Task: estimate the r²SCAN result for Sb on the Sn site in A15 niobium stannide (1 in 8).
Answer: average DOS within approximately ±0.4 eV of the Fermi level 1.065 states/eV per atom

Task: estimate the r²SCAN result for Se on the Br site in Br₂CdCl₂Rb₂ (space group I4/mmm) (1 in 10).
Answer: total spin magnetic moment of the cell 1 μB and largest local spin magnetic moment μ_spin 0.639 μB

Q: What does PBEsol give for the BRh₆Ti₂(111) surface (space group Fm3̄m) (13.5 Å film)?
A: The average DOS within approximately ±0.2 eV of the Fermi level is 0.781 states/eV per atom.

Task: estimate the PBEsol result for a thin (010)-oriented layer of Cr₂B (dichromium boride) (about 7 Å thick, with Mn for the outermost Cr) (remark: doubtful).
Answer: calculated bandgap 0.0 eV

Q: What does HSE06 give for alpha-vanadia (remark: doubtful: it relaxed to a cell whose proportions differ from the given one's by over 8%)?
A: The calculated largest Eg near the Fermi energy is 3.733 eV and the calculated E_gap (HOMO-LUMO) is 3.733 eV.
Experiment gives V2O5 (Pmmn) an optical gap of 2.31 eV (powder, diffuse reflectance).

Q: What does PBEsol give for Co₅TaV₂ (space group I4/mmm)?
A: The mean atomic volume is 11 A^3/atom.

Q: What does sX-LDA give for the CdNa₂S₄Sn(100) surface (space group I4̄) (12.9 Å film)?
A: The IP is 6.6 eV.

Q: What does PBEsol+U give for Ce on the Ta site in Ta₂O₅ (tantalum(V) oxide) (space group Pmmn) (12.5% Ce) (remark: doubtful: the moment doesn't fit the electron count, so bands are partly filled on this k-mesh)?
A: The total spin magnetic moment of the cell is 0.626 μB and the largest local spin magnetic moment μ_spin is 0.072 μB.

Q: What does mBEEF give for a (110) film of La2AuCu (about 8 Å thick (on the ordered crystal's own axes))?
A: The average DOS within approximately ±0.2 eV of the Fermi level is 0.911 states/eV per atom.

Q: What does r2SCAN+D4 give for a neutral Hg vacancy (site 1 of 2) in HgTe₃Zn₂ (space group Cm) (36-atom cell) (remark: doubtful)?
A: The total spin magnetic moment of the cell is 0.140 μB and the largest local spin magnetic moment μ_spin is 0.032 μB.

Q: What does HSE06 give for Na on the Ta site in fergusonite gadolinium orthotantalate (space group C2/c) (1 in 4) (remark: doubtful: it includes the strain energy of another functional's geometry)?
A: The substitutional energy is 14.6 eV.

Task: estimate the r²SCAN result for the Ni₂PtZr₂(100) surface (space group P4/mbm) (3.4 Å film).
Answer: specific surface energy 2.2 J/m²

Q: What does r²SCAN give for Al on the Fe site (next to 8 Fe) in gupeiite (triiron silicide) (1 in 24)?
A: The substitutional energy is 0.7 eV.

Task: estimate the HSE06 result for the HfMoN₆Ti₄(100) surface (space group C2/m) (13.6 Å film).
Answer: calculated bandgap 0.0 eV

Task: estimate the mBEEF result for FeLiO₃ (space group R3̄).
Answer: largest local spin magnetic moment μ_spin 2.362 μB

Q: What does MACE-MPA-0 (machine-learned potential) give for Ta5Cr (space group C2/m)?
A: The incompressibility is 221 GPa.

Q: What does rev-vdW-DF2 give for Sc₂SiTe₅Y₃ (space group C2/m)?
A: The average DOS within approximately ±0.4 eV of the Fermi level is 0.302 states/eV per atom.

Task: estimate the PBEsol result for Ag₂As₂CaSr (space group P3̄m1).
Answer: calculated bandgap 0.0 eV

Q: What does r2SCAN+rVV10 give for a neutral In-on-Al antisite defect in AlIn₃P₂Sb₂ (space group Fmm2) (32-atom cell, from the pure elements)?
A: The energy of formation is 0.5 eV.

Q: What does HSE06 give for a neutral O interstitial in CsF2 (space group I4/mmm) (30-atom cell)?
A: The calculated largest Eg near the Fermi energy is 3.645 eV and the calculated E_gap (HOMO-LUMO) is 3.645 eV.

Task: estimate the HISS result for the AgCu₂Pt(110) surface (space group P4/mmm) (5.9 Å film).
Answer: calculated bandgap 0.0 eV

Q: What does r²SCAN give for the (11-20) surface of CsRbZn2P2 (space group P-3m1) (8.1 Å film)?
A: The specific surface energy is 0.4 J/m².

Q: What does SevenNet-l3i5 (machine-learned potential) give for the CoPt(110) surface (space group I4₁/amd) (9.2 Å film)?
A: The specific surface energy is 2.5 J/m².

Q: What does r²SCAN give for the (110) surface of Co4Pt5Ni (space group P4/mmm) (5.7 Å film)?
A: The mean nearest-neighbor separation is 2.613 Å, the film thickness measured between the outermost atomic centers is 3.808 Å and the minimum interatomic distance is 2.565 Å.

Task: estimate the PET-OMat-S (machine-learned potential) result for Mn on the Cu site in CuLa₂Pd₂ (space group C2/m) (1 in 6).
Answer: substitutional energy 0.6 eV

Q: What does PBEsol give for a neutral O vacancy (next to 2 Ti) in O₁₂Sr₄TaTi₃ (space group Im3̄m) (40-atom cell)?
A: The average DOS within approximately ±0.4 eV of the Fermi level is 0.259 states/eV per atom.

Q: What does MS1 give for Bi on the Sb site in I₃SbZn₃ (space group Pm) (1 in 4) (remark: doubtful: it includes the strain energy of another functional's geometry)?
A: The substitutional energy is 0.5 eV.

Q: What does PBEsol give for AgAuIn₂Mg₂Te₆ (space group P1)?
A: The energy of mixing ΔE_mix (reference states: MgAgInTe₃ and MgAuInTe₃, both in space group Cm) is 0.748 meV per atom.

Task: estimate the MACE-MPA-0 (machine-learned potential) result for Ge₆PbSe₆SnTe₂ (space group Pm).
Answer: mean atomic volume 26 A^3/atom

Q: What does HSE06 give for Pd on the Pb site in β-plumbous oxide (space group Pbcm) (1 in 16) (remark: doubtful: it includes the strain energy of another functional's geometry)?
A: The substitutional energy is 1.9 eV.

Task: estimate the HSE06 result for In on the Pb site (site 3 of 3) in O₉Pb₃Sn₂Ti (space group P3m1) (1 in 6) (remark: doubtful: it includes the strain energy of another functional's geometry).
Answer: substitutional energy 1.2 eV

Task: estimate the LDA result for the RhRuTe₄(001) surface (space group P2₁/c) (12.8 Å film) (remark: doubtful: it includes the strain energy of another functional's geometry).
Answer: specific surface energy 0.9 J/m²